Calculations on tetragonal As2GaIn2P (I-4m2) with revPBE yield a calculated band-gap energy of 0.00 eV.

Calculations on monoclinic GeLi2O10SiTa2 (C2) with PBEsol yield a conduction-band effective mass of 1.09 m0.

With LDA, we obtain for a 2D sheet of rhombohedral S2SnZn (R3m) (3 layers) (remark: doubtful) an ionization energy of 5.52 eV.

With PBEsol, we obtain for a neutral Pt vacancy in Pt2Si (I4/mmm) (24-atom cell, Si-rich) an E_f of 0.76 eV.

With RPBE, we obtain for tetragonal Au2NiPd (110) (P4/mmm) (6.2 Å film) a magnetic moment per atom of 0.19 Bohr magnetons per atom.

Calculations on a neutral Zn vacancy (V_Zn) (site 1 of 2) in rhombohedral ordered Mg0.5Zn0.5O (R3m) (32-atom cell) with PBE yield an average displacement of first-nearest-neighbor atoms away from the defect site of 0.186 Å and a greatest distance moved by any host atom of 0.226 Å.

Calculations on SnC3Si8 (C222) with PBEsol yield a ρ_calc of 3.399 g/cm3, a mean nearest-neighbour distance of 2.009 Å, a unit-cell parameter a of 4.985 Å, a cell length b of 14.92 Å, a lattice constant c of 4.983 Å and an average distance from Sn to its 4 nearest neighbors of 2.450 Å.

Calculations on monoclinic ordered GaAs0.25Sb0.75 (010) (Cm) (6.4 Å film) with r2SCAN yield an ionization energy of 4.91 eV.

With PBE, we obtain for a neutral Nb vacancy (V_Nb) in hexagonal CInNbSc (P63mc) (32-atom cell) an average displacement of first-nearest-neighbor atoms away from the defect site of 0.103 Å and a greatest distance moved by any host atom of 0.121 Å.

With HSE06@PBE, we obtain for the (001) surface of SiGe (C2/m) (20.1 Å film, hydrogen-capped) a calculated min. direct gap of 1.653 eV.

With PBE+D3(BJ), we obtain for a 2D sheet of monoclinic S2Se2SnZr (P2/m) (2 layers) a WF of 6.11 eV.

Calculations on SnSiO4 (P-421m) with HSE06 yield a calculated widest DOS gap near the Fermi level EF of 3.589 eV and a calculated energy gap between occupied and unoccupied states of 3.589 eV.

With SevenNet-l3i5 (machine-learned potential), we obtain for YScInN3 (Imm2) a Voigt–Reuss–Hill shear modulus of 87.88 GPa, a Hill-averaged Young's modulus of 223.8 GPa, a ν_VRH of 0.273, a polycrystalline longitudinal elastic wave velocity vl of 6.792 km/s, a transverse wave speed cT in a polycrystalline solid of 3.796 km/s and a Debye temperature derived from elastic moduli of 532.4 K.

Experiment gives NbO (Pm-3m) a volume of 12.44 Å³/atom (diffraction). With SevenNet-0 (machine-learned potential), we obtain for cubic niobium(II) oxide (Pm-3m) a cell volume per atom of 12.9 A^3/atom.

With r2SCAN, we obtain for a neutral Te vacancy (V_Te) (site 4 of 5) in monoclinic ordered Mg0.2Zn0.8Te (Cm) (30-atom cell, from the pure elements) an E_f of 3.31 eV.

Calculations on CsCl-type TiZn (110) (10.9 Å film) with MACE-MPA-0 (machine-learned potential) yield a surface formation energy of 1.72 J/m².

Calculations on monoclinic As4Sb2Sr3Zn6 (C2/m) with rSCAN (remark: doubtful: it includes the strain energy of another functional's geometry) yield a ΔHf of -0.72 eV atom⁻¹.

Calculations on a neutral Cu antisite on the Au site (Cu_Au) in auricupride (AuCu3) (32-atom cell) with r2SCAN yield a D(E) averaged from about 0.4 eV below to about 0.4 eV above EF of 0.288 states/eV per atom.

In experiments on ZnTe (cubic), the ionisation energy is 5.76 eV (298 K, photoelectric threshold). Calculations on the (11-20) surface of wurtzite ZnTe (P63mc) (4.4 Å film) with PBE yield an ionization energy of 5.62 eV.

Calculations on trigonal C2IY3 (P-3m1) with PBE yield a cell volume per atom of 21.0 A^3/atom.

Calculations on hexagonal As2Se3Y4 (P-6m2) with LDA yield a cell volume per atom of 26.0 A^3/atom.

Calculations on the (100) surface of HfTiN (Pmn21) (6.3 Å film) with PBE yield a surface formation energy of 2.37 J/m².

With PET-OMat-S (machine-learned potential), we obtain for cubic Cr4CuMgSe8 (F-43m) a ΔHf of -0.60 eV atom⁻¹.

With PBE, we obtain for rhombohedral ordered PbS0.75Se0.25 (11-20) (R-3m) (6.4 Å film) an E_vac − E_CBM of 4.24 eV.